Simulation summary

[GGA-PBEsol] monoclinic Ga2SnTe4 [C2/m], lattice parameters set to Ga2GeTe4 values: nearest-neighbor distance averaged over all atoms = 2.748 Å, mean distance d_avg of the 6 nearest atoms from the Sn site = 2.990 Å
[r2SCAN+D4] γ-InSe [R3m]: calculated electronic band gap = 0.8 eV; vs experiment: band gap 1.32 eV (rhombohedral, indirect)
[mTASK] Ag2HgGeS2Te2 [C2], -1.5% uniaxial strain along [010]: calculated minimum direct band gap = 0.697 eV
[r2SCAN+SOC] orthorhombic Ta5V [Cmmm], biaxially strained by +2.25% in the (010) plane, cell otherwise fixed: calculated electronic band gap = 0.0 eV
[GGA-PBEsol] rhombohedral IrPtNiSi3 [R3m], lattice parameters set to CoPtNiSi3 values: wavenumber of the lowest-lying optical phonon at the Brillouin zone centre (negative if imaginary) = 86.32 1/cm
[PET-OMat-S (machine-learned potential)] tetragonal ordered Zn0.25Cd0.75ZrBi [I4mm]: wavenumber of the lowest-lying optical phonon at the Brillouin zone centre (negative if imaginary) = 41.04 1/cm
[GW (G₀W₀@HSE06)] monoclinic AlSiTe3 [C2/m]: calculated electronic band gap = 1.9 eV
[GGA-PBEsol] cubic Zr3Pd [Pm-3n]: calculated electronic band gap = 0.0 eV
[GGA-PBEsol] triclinic YZr4O9 [P1], at p = 5 GPa (remark: without LO-TO splitting): maximum zone-center phonon frequency (no LO-TO splitting) = 671 1/cm
[MACE-MPA-0 (machine-learned potential)] Cs3RbH4Se4 [P1] (remark: doubtful: it relaxed to a cell whose proportions differ from the given one's by over 8%): incompressibility = 12 GPa
[BEEF-vdW] LaIrSb2 [P4/nmm]: calculated electronic band gap = 0.0 eV
[HSE] monoclinic In4HgSeTe2 [P2/m], at p = 1 GPa: calculated electronic band gap = 0.0 eV
[GGA-PBEsol] trigonal KMgPCl6 [P312], biaxial ε∥ = +3.6%, (10-10) plane (remark: without LO-TO splitting): maximum zone-center phonon frequency (no LO-TO splitting) = 369 1/cm
[r2SCAN+rVV10] SnZr3STe7 [P3m1]: enthalpy of formation = -0.9 eV atom⁻¹
[HSEsol] Zn3GeAl [P63mc] (remark: doubtful: the k-mesh, or the interpolation on it, may be too coarse): DOS near EF (about ±0.2 eV) = 0.300 states/eV per atom
[r²SCAN] orthorhombic Nb3W2Mo [Amm2]: dimensionless electron–phonon coupling λel-ph = 0.294, average distance an electron travels between collisions at 300 K = 13.23 nm
[AM05] triclinic Nb4Mo [P-1]: calculated electronic band gap = 0.0 eV
[r²SCAN] rhombohedral RhCu [R-3m], lattice parameters set to PtCu values (remark: doubtful: the cells may be in different spin or electronic states, so their differences needn't come from the stated change): in-plane ρλ product = 5.599 10⁻¹⁶ Ω m², (ρλ)_c = 7.111 10⁻¹⁶ Ω m²
[vdW-DF3-opt2] Cd2ZnSe3 [P3m1], on the lattice of Cd2ZnS3: calculated electronic band gap = 0.7 eV; vs experiment: unstrained Cd2ZnSe3 (alloy, P63mc): band gap 1.99 eV (295 K, photoluminescence)
[r2SCAN+rVV10] orthorhombic ordered CoGa0.25Al0.75 [Pmmm]: atomic volume = 11 Å^3/atom
[HSE06+BSE] CsRbC2N2 [Pmm2]: electron–hole binding energy of the lowest direct excitonic state = 3.130 eV, first bright exciton energy EX = 3.741 eV, refractive index at λ = 589 nm from the Bethe–Salpeter equation = 1.575
[mBEEF] trigonal ordered Hf0.5Zr1.5GeN [P3m1], lattice parameters set to HfZr3Sn2N2 values (remark: doubtful: the cell isn't fully relaxed): DOS near EF (about ±0.2 eV) = 0.414 states/eV per atom
[GGA-PBEsol] orthorhombic NbPt2 [Immm]: atomic volume = 16 Å^3/atom; vs experiment: volume 15.60 Å³/atom (diffraction)
[GGA-PBEsol] monoclinic RbKAuAs [P2_1/m], biaxial ε∥ = -0.75%, (010) plane: calculated electronic band gap = 0.9 eV